USn3 in P4/mmm, neutral U vacancy, 32-atom cell by DFT-r2SCAN (remark: doubtful) -> total spin moment per cell 2.427 μ_B
HfZr2SiC4(11-20) surface in P3m1, #156, 5.2-Å-thick slab by DFT-PBEsol -> surface formation energy 1.75 J/m^2
ThNiSi(110) surface in I4_1md, #109, 5.7-Å-thick slab by DFT-r2SCAN -> mean distance to the closest neighbouring atom 2.451 Å, slab thickness between the outermost nuclei 4.177 Å, shortest interatomic distance d_min 2.238 Å
CaPdNi2 in R-3m, #166, neutral Pd-site vacancy (6-fold site), 36-atom supercell, referenced to the pure elements by DFT-r2SCAN -> energy of formation 2.30 eV
La2YNi in Pnma, neutral La interstitial, 32-atom cell, from the pure elements by GAM (remark: doubtful: it includes the strain energy of another functional's geometry) -> energy of formation 3.36 eV
CoPt4Ni2Cu in P4mm by DFT (LDA) -> mean density of states in a window of roughly ±0.4 eV centred on E_F 1.312 states/eV per atom, spin polarization near E_F -27.69 %, maximum local spin moment 1.811 μ_B
Ag2SiAs2 in I-42d, (110) surface, 14.4 Å film by r2SCAN+D3(BJ)-ATM -> EA 4.01 eV
GdRu2B2(001) surface in Fddd, #70, 9.7-Å-thick slab by DFT-HSE06 -> mean density of states in a window of roughly ±0.2 eV centred on E_F 0.145 states/eV per atom, spin polarization near E_F 6.23 %, maximum local spin moment 7.069 μ_B
CsNa2Bi in Pmmn, #59, neutral Bi-site vacancy, cell size N_atoms = 32 by DFT-r2SCAN -> calculated maximum gap around the Fermi energy 0.438 eV, calculated energy of the lowest unoccupied state relative to the highest occupied state 0.000 eV
MgIr4(110) surface in I4/m, #87, 17.2-Å-thick slab by DFT-r2SCAN -> mean distance to the closest neighbouring atom 2.614 Å, slab thickness between the outermost nuclei 15.93 Å, shortest interatomic distance d_min 2.548 Å
Ba2LaRuO6 in P-1, #2, As replacing O (site 3 of 3), on 1 of 18 sublattice sites by r2SCAN+rVV10 (remark: not the ground state) -> substitution energy 5.70 eV
Rb2P2MnS6 in P21/c by DFT-HSE06 -> maximum local spin moment 4.595 μ_B
InGaSb2 in I-42d by MS-PBEl (remark: doubtful: it includes the strain energy of another functional's geometry) -> formation energy per atom -0.12 eV/atom
VRh6Ga in P4/mmm, #123, neutral Rh-site vacancy (next to 8 Rh and 4 V), 32-atom supercell, referenced to the pure elements by DFT-PBEsol -> energy of formation 2.55 eV
Ni4AgIn in F-43m, #216, Co replacing Ni, on 1 of 16 sublattice sites by PET-OMat-S (machine-learned potential) -> substitution energy 0.37 eV
BaSr2MoN4 in Pmn2_1, #31, O replacing N (site 1 of 3), on 1 of 16 sublattice sites by DFT-r2SCAN -> total spin moment per cell 1 μ_B, maximum local spin moment 0.277 μ_B
fcc rhodium, Co substitutional, on 1 of 27 sublattice sites by DFT (LDA) -> mean density of states in a window of roughly ±0.4 eV centred on E_F 1.449 states/eV per atom, spin polarization near E_F 1.35 %, total spin moment per cell 1.631 μ_B, maximum local spin moment 1.140 μ_B
double perovskite Sr2CoTeO6 by r2SCAN+rVV10 -> maximum local spin moment 2.634 μ_B [experiment: ordered moment 2.15 μB (for Co, 2.9 K, neutron powder diffraction)]
Mg2Hg8SeS7Te2 in C2 by DFT-r2SCAN (remark: doubtful) -> formation energy per atom -0.47 eV/atom
TiHfCN in Pmm2, #25, Bi replacing Ti (next to 2 C and 4 N), on 1 of 8 sublattice sites by DFT-r2SCAN -> substitution energy 7.44 eV
TaV2N in C2/m, #12 by PET-OMat-S (machine-learned potential) -> isotropic shear modulus μ (Hill approximation) 104.2 GPa, VRH-averaged elastic modulus E 271.2 GPa, polycrystalline Poisson's ratio ν (Hill average) 0.301, longitudinal wave velocity of the polycrystalline aggregate 6.099 km/s, shear sound speed (polycrystalline) 3.253 km/s, Θ_D (elastic) 466.1 K
SnGe5 in P3m1, #156, neutral Ge-site vacancy (site 7 of 10), Sn-rich limit, 48-atom supercell by DFT-PBEsol -> energy of formation 2.32 eV
Ta4Sn8Pt4PSe31 in P3m1 by mBEEF -> mean density of states in a window of roughly ±0.4 eV centred on E_F 0.242 states/eV per atom
BaPt3 in R-3m, (10-10) surface, 5.2 Å film by DFT-r2SCAN -> WF 3.38 eV
YRh2B2C(100) surface in I4/mmm, #139, 7.5-Å-thick slab by SCAN+rVV10 (remark: doubtful: it includes the strain energy of another functional's geometry) -> surface formation energy 2.27 J/m^2
Ca3NTe in Pm-3m, #221, neutral Te-site vacancy, cell size N_atoms = 40 by r2SCAN-L -> mean density of states in a window of roughly ±0.4 eV centred on E_F 0.407 states/eV per atom
HfTi2Al2 in P4/mbm, #127 by DFT-PBEsol -> incompressibility 121 GPa
MnPdAl2(110) surface in P4/mmm, #123, 4.0-Å-thick slab by optB86b-vdW+SOC -> WF 4.73 eV
PtNiPb2O6 in R3, #146 by WC (remark: not the ground state) -> mean density of states in a window of roughly ±0.4 eV centred on E_F 0.371 states/eV per atom, spin polarization near E_F -31.01 %, maximum local spin moment 1.374 μ_B
GaAl4N5 in Immm by DFT-r2SCAN -> electron band mass 0.55 m_e
ScInSnF6 in P3 by r2SCAN+rVV10 (remark: doubtful) -> frequency of the lowest Γ-point optical mode (negative values denote imaginary frequencies) 29.71 cm^-1
Mg3Hf2(11-20) surface in R-3m, #166, 6.3-Å-thick slab by MS0 (remark: doubtful: it includes the strain energy of another functional's geometry) -> surface formation energy 1.27 J/m^2